First-principles data

rhombohedral ordered In₀.₄Ga₀.₆Sb₀.₂As₀.₈ in R3m, no. 160 by SevenNet-l3i5+D3(BJ) (machine-learned potential) → bulk modulus 56 GPa
rock-salt germanium(II) sulfide by PET-MAD-S 1.6 (machine-learned potential) → bulk modulus 56 GPa [measured: GeS (alpha-SnS type, Pnma): bulk modulus 40.7 GPa]
hexagonal S₄WZr in P6̄m2, no. 187 by GFN1-xTB (tight binding) (remark: doubtful: it relaxed to a cell whose proportions differ from the given one's by over 8%) → bulk modulus 58 GPa
tetragonal ordered Cu₂Sb₀.₅As₀.₅ in P4mm, no. 99 by PET-OMAD-S (machine-learned potential) → bulk modulus 108 GPa
orthorhombic Al₃AsPSb in Imm2, no. 44 by PET-OMat-S (machine-learned potential) → bulk modulus 64 GPa
tetragonal cadmium tin nitride in P4̄m2, no. 115 by GGA-PBE → bulk modulus 117 GPa
tetragonal ordered SnSe₀.₂₅Te₀.₇₅ in P4/mmm, no. 123 by PET-OMat-S (machine-learned potential) → bulk modulus 39 GPa
trigonal titanium(IV) oxide in P3₂21, no. 154 by GGA-PBEsol → bulk modulus 36 GPa [measured: TiO2 (rutile, P42/mnm): bulk modulus 209 GPa (ultrasonic)]
cubic AlNi₂W in Fm3̄m, no. 225 by EAM (force field) → bulk modulus 151 GPa
AgCuHgI4 in P222 by SevenNet-l3i5 (machine-learned potential) → bulk modulus 13 GPa
orthorhombic dicopper sulfide in Cmcm, no. 63 by WC (remark: doubtful: it relaxed to a cell whose proportions differ from the given one's by over 8%) → bulk modulus 61 GPa
trigonal AsIn₆P₅ in P3m1, no. 156 by PET-MAD-S 1.6 (machine-learned potential) → bulk modulus 63 GPa
rhombohedral Ge₃Si₁₁ in R3m, no. 160 by SevenNet-l3i5 (machine-learned potential) → bulk modulus 86 GPa
wurtzite CuI in P63mc by r2SCAN+D3(BJ) → bulk modulus 48 GPa [measured: CuI (F-43m): bulk modulus 36.6 GPa (powder, high-pressure neutron diffraction)]
Zn2InAlO5 in P63/mmc by MACE-MPA-0 (machine-learned potential) → bulk modulus 154 GPa
cubic cadmium monosulfide in F4̄3m, no. 216, in the unit cell of CdSe by GGA-PBE → bulk modulus 27 GPa [measured: unstrained CdS (wurtzite, P63mc): bulk modulus 62 GPa (298 K)]